Computed values

Calculations on a neutral oxygen vacancy (V_O) (site 1 of 3) in InO3Sc (R3m) (35-atom supercell, elemental reference states) with r2SCAN yield an energy of formation of 6.67 eV. Calculations on Ta substituting for Re in Ba2CaReO6 (I4/m) (1 in 4) with WC (remark: doubtful: it includes the strain energy of another functional's geometry) yield an energy of substitution of -4.66 eV. Calculations on ordered Mg0.5Zn0.5VO3 (Amm2) with PBEsol yield a computed bandgap of 0.79 eV. Calculations on a neutral lanthanum vacancy (V_La) (site 1 of 2) in As4La2ScZr (P2/m) (32-atom supercell) with PBEsol yield a DOS within ~0.4 eV of E_F of 0.230 states/eV per atom. In experiments on undoped Ba2InSbSe5 (Cmc21), the band gap is 1.92 eV (powder). With HSE06, we obtain for an aluminum substitutional on indium (Al_In) in Ba2InSbSe5 (P21) (Al doping level: 16.7%) a computed largest energy gap near the Fermi level of 1.506 eV and a computed occupied-unoccupied gap of 1.506 eV. With PBEsol, we obtain for ScHfRhCo (F-43m) a DOS within ~0.2 eV of E_F of 0.752 states/eV per atom, a Fermi-surface average of v_F of 4.150 10⁵ m/s, a degree of spin polarisation around E_F of 1.45 %, an isotropic shear modulus μ (Hill approximation) of 45.45 GPa, a Young's modulus (Voigt–Reuss–Hill average) of 124.4 GPa and a second-order elastic constant C11 of 198.0 GPa. With rev-vdW-DF2, we obtain for a neutral iridium vacancy (V_Ir) (4-fold site) in AgGe4Ir3Sr2 (C222) (30-atom supercell) a DOS within ~0.4 eV of E_F of 0.570 states/eV per atom. Calculations on Nb5Ru3 (P4/mmm) with PET-OMAD-S (machine-learned potential) (remark: without LO-TO splitting) yield a top zone-centre optical mode of 229 cm-1. Calculations on ordered Mg0.5Cd0.5S (Cm) with LDA yield a harmonic mean of the directional hole effective masses of 0.500 mₑ. Calculations on a neutral Ti vacancy in Ti2V8GeSi5 (P1) (32-atom cell) with PBEsol (remark: doubtful: it relaxed to a cell whose proportions differ from the given one's by over 8%) yield a DOS within ~0.4 eV of E_F of 0.796 states/eV per atom. In experiments on undoped BaSi2 (Pnma), the band gap is 1.3 eV. With GW (G₀W₀@r²SCAN), we obtain for a sodium substitutional on silicon (Na_Si) (site 2 of 3) in orthorhombic barium silicide (1/16 substitution) (remark: doubtful) a computed largest energy gap near the Fermi level of 0.360 eV. Calculations on a bismuth substitutional on tin (Bi_Sn) in ordered ZnSn0.5Si0.5O3 (C2) (1/4 substitution) with PBEsol yield a cell spin magnetic moment of 0.998 μ_B and a maximum spin magnetic moment on a single atom of 0.178 μ_B. Calculations on Rh8Sn(001) (I4/mmm) (film thickness 5.8 Å) with HSE06 yield a computed bandgap of 0.00 eV. With LDA, we obtain for CaGaGeRh2 (P4/nmm) (remark: doubtful: it includes the strain energy of another functional's geometry) an E_f of -0.78 eV/atom. With LDA, we obtain for a calcium substitutional on tin (Ca_Sn) in SnTi3 (Pm-3m) (1/8 substitution) a DOS within ~0.4 eV of E_F of 1.345 states/eV per atom. With DD-RSH-CAM, we obtain for Ba3HfO9Ti2 (P-3m1) a computed largest energy gap near the Fermi level of 4.825 eV and a computed occupied-unoccupied gap of 4.825 eV. With r2SCAN, we obtain for a neutral iron-on-carbon antisite (Fe_C) in CFe2Ge2ScY (Cm) (28-atom supercell) an average displacement of first-nearest-neighbor atoms away from the defect site of 0.207 angstrom and a maximum displacement of a host atom from its unrelaxed position of 0.273 angstrom. Calculations on CuMoTi(100) (P4/nmm) (film thickness 4.7 Å) with LDA (remark: doubtful: it includes the strain energy of another functional's geometry) yield a surface energy σ of 2.86 J m-2. Calculations on a neutral H interstitial in SrMnTeO6 (P312) (27-atom cell, from the pure elements) with r2SCAN yield an energy of formation of 0.57 eV. Calculations on a lead substitutional on indium (Pb_In) in cadmium indium selenide (I41/amd) (1/8 substitution) with PBEsol yield a DOS within ~0.4 eV of E_F of 0.110 states/eV per atom. Calculations on a neutral silver vacancy (V_Ag) in AgAu4Pt (Cmc21) (36-atom supercell) with r2SCAN yield a DOS within ~0.4 eV of E_F of 0.340 states/eV per atom. With r2SCAN, we obtain for the (10-10) surface of SrLa2 (P-3m1) (16.4 Å film) an average nearest-neighbour interatomic distance of 3.662 angstrom, a film thickness t from the outermost nuclear positions of 14.77 angstrom and a smallest interatomic separation of 3.498 angstrom. With PBEsol, we obtain for Hf2IrSi2 (Immm) a B_0 of 197 GPa. With vdW-DF2, we obtain for a neutral silver-on-ruthenium antisite (Ag_Ru) in AgRuSn4 (Fmmm) (24-atom supercell, elemental reference states) (remark: doubtful: it includes the strain energy of another functional's geometry) an energy of formation of 1.41 eV. With rev-vdW-DF2, we obtain for ordered InAs0.2Sb0.8 (R-3m) (remark: doubtful: it includes the strain energy of another functional's geometry) an E_f of 0.02 eV/atom. With HSE06, we obtain for an iron substitutional on rhodium (Fe_Rh) in Rh3W (P63/mmc) (1/18 substitution) (remark: doubtful: the cells may be in different spin or electronic states, so their differences needn't come from the stated change) a DOS within ~0.4 eV of E_F of 0.415 states/eV per atom. With optPBE-vdW, we obtain for the (001) surface of Mg6Pd5Sn (Immm) (13.3 Å film) (remark: doubtful) a DOS within ~0.2 eV of E_F of 0.355 states/eV per atom. Calculations on a neutral native iron interstitial (Fe_i) in Cl6FeFr2Na (Fm-3m) (30-atom supercell, elemental reference states) with r2SCAN (remark: doubtful) yield an energy of formation of 0.88 eV. Calculations on Bi3P4S4Sb (P1) with vdW-DF-cx yield a computed bandgap of 0.73 eV. With r2SCAN, we obtain for a neutral Hg vacancy (site 1 of 3) in Cd4Hg3ZnS8 (Pm) (32-atom cell) an average displacement of first-nearest-neighbor atoms away from the defect site of -0.185 angstrom and a maximum displacement of a host atom from its unrelaxed position of 0.235 angstrom. Calculations on a hydrogen substitutional on germanium (H_Ge) (site 3 of 3) in Ge3Si8Sn3 (R3m) (1/9 substitution) with PET-OMAD-S (machine-learned potential) yield an energy of substitution of 1.48 eV. With HSE06, we obtain for Ba5S6Sr (C2/m) an E_f of -2.31 eV/atom.